DFT results

| Compound | Symmetry | System | Theory | Result | experiment |
|---|---|---|---|---|---|
| AsP5 | Cm, monoclinic | - | r2SCAN+rVV10 and r2SCAN | hole–LO-phonon Fröhlich coupling αh 0.035; stabilisation energy of the hole polaron 0.66 meV; polaronic hole mass 0.41 m_0; mean polar LO phonon energy 20 meV | - |
| Hf7ZrO16 | I-4m2, tetragonal | valence-band holes | HSE06 with spin–orbit coupling | peak τ-scaled power factor σS²/τ at 300 K 47 ×10¹⁰ W/(m K² s); peak τ-scaled power factor σS²/τ at 600 K 77 ×10¹⁰ W/(m K² s); peak τ-scaled power factor σS²/τ at 900 K 90 ×10¹⁰ W/(m K² s) | - |
| marcasite-type OsTe2 | - | - | r²SCAN | max. phonon frequency 237 1/cm; highest zone-center longitudinal optical phonon frequency 237 1/cm; arithmetic mean of the phonon frequencies 157 1/cm; first-moment Debye temperature 302 K; maximum phonon gap 0 1/cm; vibrational zero-point energy 29.3 meV per atom | - |
| LuNi2B2C | I4/mmm, tetragonal | - | r²SCAN | ρa(300 K) 41 μΩ cm; resistivity ρc at T = 300 K 43 μΩ cm | resistivity 46.8 μΩ cm (single crystal, in the basal plane, 295 K, in-plane resistivity), resistivity 36 μΩ cm (single crystal, 300 K, dc transport) |